First-principles data

| formula | symmetry | system | method | remark | cell volume per atom [Å^3/atom] | experiment |
|---|---|---|---|---|---|---|
| GaZn₃Y₃La | R-3m, #166 | ordered, space group R-3m, 25% unlike pairs | r²SCAN | - | 23.7 | - |
| InZnY | Imm2, #44 | - | r²SCAN | - | 22.7 | - |
| Mg4S2SeTe | P3m1 | -2% biaxial strain in the (0001) plane | GGA-PBEsol | - | 25.3 | - |
| GaMnInF₆ | P312, #149 | - | MS2 | - | 16.7 | - |
| KHg4Bi3 | P4/mmm | - | r2SCAN+D3(BJ) | - | 31.6 | - |
| In₃Cd₂ZnTa | C2/m, #12 | - | r²SCAN | - | 21.7 | - |
| BaZrPbO5 | C2/c | -1% biaxial strain in the (100) plane | MACE-MPA-0 (machine-learned potential) | - | 17.1 | - |
| PdMn₂Hf₃ | P4/mmm, #123 | - | GGA-PBEsol | - | 16.0 | - |
| Sb₂Te₃ | R-3c, #167 | +1% [1-100] uniaxial strain | SevenNet-l3i5 (machine-learned potential) | - | 38.0 | unstrained Sb2Te3 (R-3m): volume = 31.24 Å³/atom (diffraction) |
| Mg₂CaS₃ | C2/m, #12 | - | r²SCAN | - | 19.4 | - |
| FeYO₃ | R-3c, #167 | - | GGA-PBEsol | doubtful | 10.4 | FeYO3 (Pnma): volume = 11.19 Å³/atom (diffraction) |
| CB₄Cl₆O | R3m, #160 | under 1 GPa | rev-vdW-DF2 | - | 19.5 | CB4Cl6O (R3m) at ambient pressure: volume = 22.69 Å³/atom (292 K, diffraction) |
| Th2ZrO6 | P-3m1 | - | MACE-MPA-0 (machine-learned potential) | - | 13.7 | - |
| IrBaK₂O₅ | Immm, #71 | (001)-plane biaxial strain: +1% | SG4 | - | 15.9 | - |
| Sn₄Ni₈CaSr | I422, #97 | - | SevenNet-0 (machine-learned potential) | - | 17.0 | - |
| AlHfGe | Cmcm, #63 | (001)-plane biaxial strain: +0.75% | r²SCAN | - | 17.8 | - |
| Nb₂TiS₂Se₄ | P3m1, #156 | - | rev-vdW-DF2 | - | 21.4 | - |
| LiPt2 | Fd-3m | - | HSE03 | - | 16.7 | volume = 18.29 Å³/atom (diffraction) |
| C₇H₃F₂N | P2₁/m, #11 | - | HSE06+D3(BJ) | - | 11.7 | volume = 11.80 Å³/atom (172 K, diffraction) |
| WTe₃ | Cmcm, #63 | - | BEEF-vdW | - | 27.2 | - |
| Ni₄Ca₃Sr | P3m1, #156 | - | GGA-PBEsol | - | 24.8 | - |
| Mg₇Se₅Te₂ | R3m, #160 | - | PET-OMAD-S (machine-learned potential) | - | 28.1 | - |
| HgFeRh4Al2 | P4/mmm | - | HSE | - | 14.2 | - |
| AuK₂Rb₂Br₂Cl | P2/m, #10 | (001)-plane biaxial strain: +2.4% | r²SCAN | - | 38.6 | - |